First-principles data

When Hf₂N₂Sc (space group No. 71) is calculated with r2SCAN, the atomic volume is 14.0 Å^3/atom.
We ran r2SCAN on Al₂BeTe₄ (space group No. 82) and found that its atomic volume is 29.2 Å^3/atom.
We ran r2SCAN on BaCuLaTe₃ (space group No. 62) and found that its atomic volume is 34.0 Å^3/atom. Experimentally, BaCuLaTe3 (Pnma) has a volume of 32.60 Å³/atom (diffraction).
When Cr₄InS₈ (space group No. 216) is calculated with r2SCAN, the atomic volume is 19.6 Å^3/atom.
When N₂SnTi₃ (space group No. 194) is calculated with r2SCAN, the atomic volume is 12.6 Å^3/atom.
We ran r²SCAN+rVV10 on Rb₂Te₂ (space group No. 55) and found that its atomic volume is 38.8 Å^3/atom.
When Al₂LiO₅S₂Y₂ (space group No. 71) is calculated with r2SCAN, the atomic volume is 13.1 Å^3/atom.
When SnTe₄Zr (space group No. 36) is calculated with optB86b-vdW, the atomic volume is 31.5 Å^3/atom.
We ran r2SCAN on B₄Y (space group No. 127) and found that its atomic volume is 10.1 Å^3/atom. Experimentally, it has a volume of 10.16 Å³/atom (diffraction).
We ran r2SCAN on Ag₅Al₂Mg (space group No. 71) and found that its atomic volume is 18.5 Å^3/atom.
We ran r2SCAN on KPb₂Pd₂ (space group No. 12) and found that its atomic volume is 26.7 Å^3/atom.
When wurtzstannite Cu₂GeS₄Zn is calculated with r²SCANh, the atomic volume is 18.6 Å^3/atom.
When La3SnN (space group Pm-3m) is calculated with r²SCAN+rVV10, the atomic volume is 26.4 Å^3/atom.
We ran HSE06+D3 on chalcopyrite CaGeN₂ and found that its atomic volume is 12.7 Å^3/atom.
We ran r2SCAN on Tm2CdIn5 (space group P4/mmm) and found that its atomic volume is 23.5 Å^3/atom.
When As₂Ga₂Sr (space group No. 10) is calculated with r²SCAN+rVV10, the atomic volume is 24.1 Å^3/atom.
When CuAlTe2 (space group I-42d) is calculated with r²SCAN+rVV10, the atomic volume is 27.0 Å^3/atom.
When Ni₂Pd (space group No. 71) is calculated with r2SCAN, the atomic volume is 12.1 Å^3/atom.
We ran r2SCAN on Al₄Co₅Si (space group No. 123) and found that its atomic volume is 11.1 Å^3/atom.
When La₂O₉W₂ (space group No. 14) is calculated with r2SCAN, the atomic volume is 13.3 Å^3/atom. When La2O9W2 (P-1) is measured, the volume is 13.37 Å³/atom (293 K, diffraction).
We ran r2SCAN on Ba₄Ce₂In₂O₁₁ (space group No. 6) and found that its atomic volume is 17.1 Å^3/atom.
We ran r²SCAN+rVV10 on CdH₄O₄P₂ (space group No. 15) and found that its atomic volume is 11.7 Å^3/atom. Experimentally, CdH4O4P2 (C2/c) has a volume of 12.05 Å³/atom (293 K, diffraction).
When Tc₄Ti₃U (space group No. 47) is calculated with r2SCAN, the atomic volume is 15.7 Å^3/atom.
When Ga₂Se₅Sn₂ (space group No. 33) is calculated with r2SCAN, the atomic volume is 27.5 Å^3/atom.
When Al₂GeMn₃ (space group No. 12) (non-spin-polarized) is calculated with r2SCAN, the atomic volume is 12.2 Å^3/atom.
We ran r2SCAN on Sc3Hf2N4 (space group C2/m) and found that its atomic volume is 12.8 Å^3/atom.
We ran r2SCAN on hexagonal Ni₃Sn and found that its atomic volume is 12.5 Å^3/atom. As measured, Ni3Sn (P63/mmc) has a volume of 12.89 Å³/atom (diffraction).
We ran r2SCAN on Ga₂S₂Te (space group No. 109) and found that its atomic volume is 26.1 Å^3/atom.
When BaO₆Pb₂Sr (space group No. 31) is calculated with r2SCAN, the atomic volume is 15.3 Å^3/atom.
When I₇In (space group No. 2) is calculated with r²SCAN+rVV10, the atomic volume is 41.1 Å^3/atom.
When Sb₂Se₃ (space group No. 14) is calculated with r²SCAN+rVV10, the atomic volume is 28.6 Å^3/atom. When Sb2Se3 (Pnma) is measured, the volume is 27.09 Å³/atom (diffraction).
When NaLiTe (space group Pnma) is calculated with PBE0, the atomic volume is 24.4 Å^3/atom. Experiment gives it a volume of 25.07 Å³/atom (diffraction).